Computed values

Compound	Symmetry	Case	expt.	Method	Remark	Result
monocalcium aluminate	P21/m	+1.6% biaxial strain in the (001) plane	unstrained CaAl2O4 (P21/c): volume = 12.76 Å³/atom (diffraction)	rigid-ion Morse (force field)	-	atomic volume 10.5 A^3/atom
HgCd3S3Te	Pmm2	-	-	Stillinger-Weber (force field)	-	bulk modulus K 56 GPa
Sr2Mg2Au2Si3Ge	C2	-	-	HSE06	-	DOS near E_F (about ±0.2 eV) 0.203 states/eV per atom
YBS3	C2/m	+2.25% biaxial strain in the (001) plane	-	LDA	-	theoretical minimum direct energy gap 1.552 eV
famatinite-type In3GaAs4	I-42m	-	-	r²SCAN	-	elastic stiffness coefficient c33 88.73 GPa; elastic stiffness coefficient c44 42.84 GPa; Poisson's ratio (Voigt–Reuss–Hill average) 0.272; empirical Vickers hardness estimate 4.910 GPa; polycrystalline P-wave velocity 4.348 km/s; polycrystalline transverse sound velocity 2.432 km/s
In4AlSb3P2	Cm	-0.5% biaxial strain in the (001) plane	-	r²SCAN	without LO-TO splitting	maximum zone-center phonon frequency (no LO-TO splitting) 409 1/cm
copper nitride	P6322	-	Cu3N (D0_9, Pm-3m): formation enthalpy = 74.4 kJ/mol (298.15 K)	HSE06	doubtful: it includes the strain energy of another functional's geometry	E_f 0.46 eV/atom
Zn3BeTe3S	Cm	-	-	r²SCAN	-	static relative permittivity 10.0